Computed values

titanium manganese rhodium germanide TiMnRhGe (F-43m) by PBEsol → volume per atom 13 A^3/atom
InAl3B2N6 (P3m1), under 10 GPa pressure by r2SCAN → harmonic mean of the directional hole effective masses 0.977 m_e
MgCd2Hg2Te5 (Imm2), +3% biaxial strain in the (001) plane by PET-OMat-S (machine-learned potential) → energy relative to the unstrained structure 7.059 meV atom⁻¹, avg. in-plane stress (+ = tension) 0.993 GPa
rubidium chromium selenide RbCrSe2 (R-3m), parallel spin alignment by TASK → magnetization M 0.8 Bohr magnetons per atom
Te3As4 (R-3m), (0001) biaxial strain, ε = +1.2% by LDA (remark: doubtful: the average over energy may be far from the value at the Fermi level itself, and can even change the other way) → electronic density of states near the Fermi level (within about 0.2 eV) 0.077 states/eV per atom
C10H2Br2O2S2 (C2/c) by HSE06+D3 → calculated minimum direct band gap 1.779 eV, harmonic mean of the directional hole effective masses 2.379 m_e
intermetallic Co2FeAl (Fm-3m), +2.4% biaxial strain parallel to (110), zero out-of-plane strain by PBEsol → magnetization M 1.2 Bohr magnetons per atom; vs expt.: unstrained Co2FeAl (Fm-3m): saturation moment per atom = 1.32 μB (low temperature compared to Tc, SQUID magnetometry)
Ga3Al3N5P (Pmm2), -1.5% uniaxial strain along [010], other dimensions held by PBEsol → optical reflectivity at a wavelength of 589 nm 18.49 %, n(589 nm) 2.504, 589 nm extinction coefficient 0.102, n(193 nm) 2.491, 193 nm extinction coefficient 1.904
Nb4W2Mo3 (P-3m1) by r2SCAN → electronic density of states near the Fermi level (within about 0.2 eV) 0.548 states/eV per atom
α-germanium monosulfide by HSE06 → calculated minimum direct band gap 1.726 eV; vs expt.: smallest direct gap = 1.59 eV (single crystal, 295 K, photoreflectance)
MoTlOCl4 (C2), under uniaxial strain of +1% in the [001] direction by HSE06 → calculated E_gap 1.7 eV
intermetallic VMn4Mo5 (P4/mmm) by PET-OMat-S (machine-learned potential) → volume per atom 14 A^3/atom
lutetium rhodium copper germanide Lu2RhCuGe4 (Amm2) by PBEsol → volume per atom 18 A^3/atom
indium(III) arsenate (C2221) by SCAN0 → calculated minimum direct band gap 5.754 eV
B4P3As (P3m1), [11-20], [1-100] shear strain component = +2.4% by rMGGAC → calculated E_gap 1.0 eV
intermetallic Cr2Co (Fd-3m) by OFR2 → electronic density of states near the Fermi level (within about 0.2 eV) 0.963 states/eV per atom
AIS (P3m1), keeping the AgInSe2 lattice by PET-OMAD-S (machine-learned potential) (remark: without LO-TO splitting) → top zone-centre optical mode 294 cm^-1
GaAl4N2As3 (I-4m2) by PET-MAD-S 1.6 (machine-learned potential) → enthalpy of formation -0.6 eV per atom
YNi4Cd (F-43m) by PBEsol → electronic density of states near the Fermi level (within about 0.2 eV) 0.748 states/eV per atom
manganese nitride Mn3N (P6322) by HSE06 → maximum spin magnetic moment on a single atom 3.464 μB
PdS6Br2 (P-1), under uniaxial strain of -0.5% in the [001] direction by r2SCAN+rVV10 → volume per atom 24 A^3/atom
α-Sr2VO4, (100) biaxial strain, ε = -1% by PBEsol → calculated E_gap 0.0 eV; vs expt.: Sr2VO4 (I4/mmm): band gap = 0.2 eV (film, optical conductivity)
sodium magnesium antimonide NaMgSb (P4/nmm), under uniaxial strain of -1% in the [110] direction by PET-OMAD-S+D3(BJ) (machine-learned potential) → energy relative to the unstrained structure 0.363 meV atom⁻¹, longitudinal stress in uniaxial tension (+) or compression (−) -0.458 GPa
RbCaSbCl6 (P312) by HSE06 → bulk modulus K 13 GPa